Simulation summary

PBE predicts that ZrNiSi2 (space group Pmm2) has a density of states N(E) averaged over approximately E_F ± 0.4 eV of 0.412 states/eV per atom.
PBEsol gives ScSbSeTe2 (space group Cm) an orientationally averaged effective hole mass (harmonic average) of 0.240 m₀.
PBEsol gives an ultrathin sheet of SnSb2S2Te2 (strained +0.5% along both in-plane axes) (remark: without LO-TO splitting) a maximum zone-center phonon frequency (no LO-TO splitting) of 236 cm-1.
HSE06@PBE gives SrCaNCl (space group R3m) ((0001) biaxial strain, ε = +2.4%) a computed bandgap energy of 3.22 eV.
SevenNet-0 (machine-learned potential) predicts that TiV2NbO8 (space group Pmmm) (at 20 GPa) has a volume per atom of 10.3 Å³ per atom.
PET-OMAD-S+D3(BJ) (machine-learned potential) gives ordered MoSe1.5Te0.5 (space group P3m1) ((0001) biaxial strain, ε = -1%) an E_strained − E_unstrained of 2.401 meV atom⁻¹ and a half-trace of the in-plane stress tensor (compression negative) of -2.090 GPa.
PBE gives an ultrathin sheet of GaSe (+3% in-plane uniaxial strain perpendicular to the shortest lattice vector, other dimensions fixed) an E_strained − E_unstrained of 5.839 meV atom⁻¹ and a uniaxial stress (tension positive) of 1.928 N/m.
LDA (VWN) predicts that NbNiSi (space group F-43m) has a density of states N(E) averaged over approximately E_F ± 0.2 eV of 0.900 states/eV per atom and an average v_F of 3.225 10⁵ m/s.
r²SCAN gives LaLuAl2O6 (space group I-42m) (+3% biaxial strain in the (001) plane, other dimensions held) a conduction-band effective mass of 0.76 m₀.
PET-OMat-S (machine-learned potential) gives PtAl2 (space group P-3m1) a volume per atom of 15.8 Å³ per atom. Experimentally, PtAl2 (Fm-3m) has a volume of 17.20 Å³/atom (diffraction).
PET-OMat-S (machine-learned potential) gives ordered Si0.5Ge0.5 (space group P6_3/mmc) (P = 2 GPa) a volume per atom of 17.9 Å³ per atom.
PBE gives half-Heusler GdNiSb a lowest optical phonon frequency at Γ (imaginary shown as negative) of 151.4 cm-1.
PBEsol predicts that ordered Ta0.5Nb0.5P (space group P3m1) has a heat of formation of -0.15 eV per atom.
MACE-MPA-0+D3(BJ) (machine-learned potential) predicts that Cs2Ag2SiGeO6 (space group C2) has a volume per atom of 18.1 Å³ per atom.
MACE-MPA-0+D3(BJ) (machine-learned potential) gives HfZrSn2S8 (space group C2/m) (+0.5% [010] uniaxial strain) an E_strained − E_unstrained of 0.141 meV atom⁻¹ and a uniaxial stress (tension positive) of 0.386 GPa.
LDA gives ordered Ge0.625Si0.375 (space group Cm) ((001) biaxial strain, ε = +2%) an E_strained − E_unstrained of 8.519 meV atom⁻¹ and a half-trace of the in-plane stress tensor (compression negative) of 3.098 GPa.
r²SCAN gives TiNiAl2 (space group P3m1) (remark: doubtful) a density of states N(E) averaged over approximately E_F ± 0.2 eV of 0.474 states/eV per atom.
PBEsol predicts that BaSrZr2O6 (space group Fm-3m) (at 16 GPa) has a volume per atom of 13.3 Å³ per atom.
PBEsol predicts that ZrV3Si8 (space group Cm) has a volume per atom of 13.6 Å³ per atom.
PBEsol predicts that trigonal Se (space group P3121) (remark: doubtful: it relaxed to a cell whose proportions differ from the given one's by over 8%) has a compression modulus of 30 GPa. Experimentally, it has a bulk modulus of 8.3 GPa (298 K).
PBEsol predicts that LiMg (space group P4/mmm) has a density of states N(E) averaged over approximately E_F ± 0.2 eV of 0.411 states/eV per atom, an average v_F of 9.110 10⁵ m/s, a Voigt–Reuss–Hill shear modulus of 16.79 GPa, a VRH-averaged elastic modulus E of 41.50 GPa, an elastic stiffness coefficient c44 of 31.13 GPa and a Voigt-Reuss-Hill Poisson ratio ν_VRH of 0.236.
PBEsol gives gamma′-Fe3NiN (-1.5% [110] uniaxial strain) a volume per atom of 10.3 Å³ per atom.
LDA predicts that MoAs (space group I4_1md) has a ρ of 9.042 g/cm³, a mean nearest-neighbour distance of 2.524 Å, a lattice parameter along the a axis of 3.311 Å, a lattice parameter c of 11.45 Å and an average of the 6 shortest interatomic distances from the Mo site of 2.528 Å.
PBEsol gives orthorhombic NiSi (space group Pnma) ((001) biaxial strain, ε = -0.8%) a longest Si bond length in the first coordination shell of 2.641 Å and a strain perpendicular to the (001) plane of 0.838 %.